Simulation summary

- wolframite-type gallium orthotantalate: DFT-HSE06 min. O–1NN distance 1.897 Å, longest O–neighbour distance in the first coordination sphere 2.117 Å
- Mn2Pt10AsP (I4/mmm, #139), FM spin arrangement: DFT-r2SCAN atomic volume 15.5 Å3/atom
- Li2CrI4 (C2/m, #12): SevenNet-l3i5 (machine-learned potential) ΘD (elastic) 139.8 K
- Pt2Co2GeSi3 (Pm, #6), [001]–[010] shear strain: +5.4%: PBEsol+SOC average DOS within approximately ±0.2 eV of the Fermi level 0.254 states/eV per atom
- Au6Cu5 (Immm): MACE-MPA-0 (machine-learned potential) G_VRH 27.08 GPa, Hill-averaged Young's modulus 75.48 GPa, Poisson's ratio from the Hill-averaged bulk and shear moduli 0.394, isotropic aggregate VP 3.292 km/s, polycrystalline shear wave velocity 1.380 km/s, ΘD (elastic) 184.7 K
- chromium titanium aluminium carbide (P63/mmc, #194): DFT-PBEsol E_f -0.46 eV/atom
- C14H14Cl2N2OZn (P-1, #2): HSE06+D3 atomic volume 10.8 Å3/atom; vs lab value: volume = 11.29 Å³/atom (293 K, diffraction)
- RhAg3Cu4 (P2/m, #10), +1.6% (001) biaxial strain: DFT-PBEsol atomic volume 14.0 Å3/atom
- rhombohedral trinickel carbide: OFR2 average DOS within approximately ±0.2 eV of the Fermi level 0.651 states/eV per atom
- 1T-niobium(IV) selenide, [0001]–[11-20] shear strain: +4.5%: r2SCAN+rVV10 average DOS within approximately ±0.2 eV of the Fermi level 0.589 states/eV per atom, mean Fermi velocity ⟨vF⟩ 4.658 10⁵ m/s
- Rb2TeBr2Cl2I2 (C2/m, #12): DFT-HSE06 unit-cell edge length a 10.95 Å, b-axis lattice constant 11.32 Å, c-axis length 7.820 Å, mass density 3.673 g/cc, ⟨dNN⟩ 2.863 Å, lattice angle β of the conventional cell 133.1 degrees
- Zn2SnGeO6 (R3): HSE06@PBE theoretical VBM–CBM gap 3.31 eV
- Hf3V3GeSi2 (P-62m): DFT-r2SCAN mass density 9.213 g/cc, ⟨dNN⟩ 2.620 Å, unit-cell edge length a 6.956 Å, c-axis length 3.515 Å, average nearest-neighbor distance at the 12-coordinate V site 2.875 Å
- niobium dicarbide (P6/mmm, #191): DFT-r2SCAN mass density 7.131 g/cc, ⟨dNN⟩ 2.030 Å, unit-cell edge length a 3.193 Å, c-axis length 3.084 Å, average nearest-neighbor distance at the 3-coordinate C site 1.843 Å
- RuCoNi2Si8 (R-3m, #166), at a pressure of 6 GPa: DFT-r2SCAN average DOS within approximately ±0.4 eV of the Fermi level 0.234 states/eV per atom
- Ti6CuP2 (P-62m): PET-MAD-S 1.6 (machine-learned potential) (remark: without LO-TO splitting) highest phonon wavenumber at q = 0 (without LO–TO splitting) 369 cm^-1
- VB4 (Immm, #71): SCAN (remark: doubtful: it includes the strain energy of another functional's geometry) E_f -0.29 eV/atom
- Na5CuN2 (I4/mmm, #139), at a pressure of 6 GPa: DFT-HSE06 (remark: doubtful) theoretical VBM–CBM gap 0.33 eV
- MoTi4N5 (I4/mmm): DFT-r2SCAN E_f -1.60 eV/atom
- Ti5Rh4Pt (P4/mmm, #123): DFT-r2SCAN mass density 9.445 g/cc, ⟨dNN⟩ 2.679 Å, unit-cell edge length a 2.927 Å, c-axis length 17.36 Å, average distance from the Rh site to its first coordination shell 2.757 Å
- PbTe (P63/mmc), -2% uniaxial strain along [0001]: MACE-MPA-0 (machine-learned potential) strain energy 2.266 meV/atom, uniaxial stress σ (positive in tension) -1.008 GPa
- alpha-cristobalite germanium oxide, +0.8% (100) biaxial strain: AK13 CBM effective mass 0.67 m₀
- C3H12GaN (R3m, #160), at a pressure of 4 GPa: HSE06+D3 (remark: doubtful) CBM effective mass 1.71 m₀
- CoPd2 (C2/m), spins alternating (010) planes: DFT-PBEsol average DOS within approximately ±0.4 eV of the Fermi level 1.308 states/eV per atom, maximum local spin moment 2.041 Bohr magnetons, relative energy (reference: run with ferromagnetic initial moments) 174.8 meV per Co atom
- FePt9Cu2 (P4/mmm, #123): PET-OMat-S (machine-learned potential) stiffness matrix element C44 94.59 GPa, Poisson's ratio from the Hill-averaged bulk and shear moduli 0.344, isotropic aggregate VP 4.049 km/s, polycrystalline shear wave velocity 1.974 km/s, ΘD (elastic) 269.2 K
- Pt4SiGe3 (Pm), -1% biaxial strain in the (100) plane: DFT-r2SCAN longest Pt–neighbour distance in the first coordination sphere 3.071 Å, strain along the (100) plane normal 1.087 %
- Zr3NbAl2C2 (P3m1, #156), -1% (0001) biaxial strain: PET-OMat-S (machine-learned potential) strain energy 3.033 meV/atom, half-trace of the in-plane stress tensor (compression negative) -2.936 GPa
- HfMnRhFe (F-43m, #216): DFT-PBEsol E_f -0.29 eV/atom
- In2SSeTe (Pm, #6): r2SCAN+rVV10 harmonic average of the effective mass of holes over crystal directions 0.450 m₀
- HfSn2S2Te2Se2 (C2/m, #12), with the lattice vectors of TiSn2S2Te2Se2: DFT (LDA) average DOS within approximately ±0.2 eV of the Fermi level 0.329 states/eV per atom
- UAsTe (P4/nmm, #129), +3% (001) biaxial strain: DFT-PBEsol atomic volume 24.4 Å3/atom; vs lab value: unstrained UAsTe (P4/nmm): volume = 25.36 Å³/atom (diffraction)
- rutile stannic oxide (P42/mnm, #136), under biaxial strain of -2.25% in the (100) plane, other dimensions fixed: GLLB-SC harmonic average of the effective mass of holes over crystal directions 1.685 m₀